Formula; Space group; Case; Functional; Remark; Result; lab value
silver aluminum telluride; No. 122; -; vdW-DF; -; "calculated maximum gap around the Fermi energy 1.437 eV; calculated energy separation between the highest filled and lowest empty states 1.437 eV"; band gap = 2.3 eV
In3P2As; No. 119; neutral As-on-In antisite defect (next to 4 P), 30-site supercell; PBE+D3(BJ); -; "calculated maximum gap around the Fermi energy 0.465 eV; calculated energy separation between the highest filled and lowest empty states 0.465 eV"; -
H2NiSO5; No. 15; neutral interstitial Ni, 36-site supercell; DFT (PBE); -; "calculated maximum gap around the Fermi energy 0.955 eV; calculated energy separation between the highest filled and lowest empty states 0.000 eV"; -
AlB2P3; No. 36; Si atom occupying an Al lattice site, 1 in every 12 substituted; DFT (PBE); -; "calculated maximum gap around the Fermi energy 0.924 eV; calculated energy separation between the highest filled and lowest empty states 0.000 eV"; -
CoMgO2; No. 7; neutral vacancy on the Mg sublattice, 32-site supercell; DFT (r2SCAN); doubtful: the moment doesn't fit the electron count, so bands are partly filled on this k-mesh; "calculated maximum gap around the Fermi energy 0.999 eV; calculated energy separation between the highest filled and lowest empty states 0.000 eV"; -
2H-tin disulfide; No. 164; Al atom occupying a Sn lattice site, -1.6% biaxial strain in the (0001) plane, 1/18 doping; PBE+rVV10L; -; "calculated maximum gap around the Fermi energy 1.281 eV; calculated energy separation between the highest filled and lowest empty states 0.000 eV"; undoped SnS2 (hexagonal, P-3m1): band gap = 2.3 eV
HfZrTiGeO8; I-4; -; DFT (PBE); -; "calculated maximum gap around the Fermi energy 3.270 eV; calculated energy separation between the highest filled and lowest empty states 3.270 eV"; -
CuAg3Cl4; P-43m; -; GFN1-xTB (tight binding); -; "calculated maximum gap around the Fermi energy 1.872 eV; calculated energy separation between the highest filled and lowest empty states 1.872 eV"; -
α-Al2S3; P61; neutral Al vacancy (5-fold site), 30-atom cell; HSE06@PBE; -; "calculated maximum gap around the Fermi energy 1.751 eV; calculated energy separation between the highest filled and lowest empty states 1.112 eV; total spin magnetic moment of the cell 1 μB; max. atomic spin moment ms 0.269 μB"; undoped Al2S3 (P61): band gap = 4.1 eV
Ge3Si3N8; No. 146; neutral vacancy on the N sublattice (next to 2 Ge and 1 Si), 28-site supercell; DFT (PBE); -; "calculated maximum gap around the Fermi energy 0.833 eV; calculated energy separation between the highest filled and lowest empty states 0.000 eV"; -
MgSn3O4; I4mm; neutral Sn-on-Mg antisite, 32-atom cell; HSEsol; -; "calculated maximum gap around the Fermi energy 1.567 eV; calculated energy separation between the highest filled and lowest empty states 1.567 eV"; -
Zn2CdMg3O6; No. 8; -; HSE06@PBE; -; "calculated maximum gap around the Fermi energy 2.919 eV; calculated energy separation between the highest filled and lowest empty states 2.919 eV"; -